V2S5 (space group I4/mmm); PET-MAD-S 1.6 (machine-learned potential); V/N: 29 Å³/atom
orthorhombic tridymite (SiO2) (space group C222_1, #20), +1.5% uniaxial strain parallel to [010]; non-SCC DFTB (tight binding); V/N: 14 Å³/atom [observed: unstrained SiO2 (C2221): volume = 15.08 Å³/atom (diffraction)]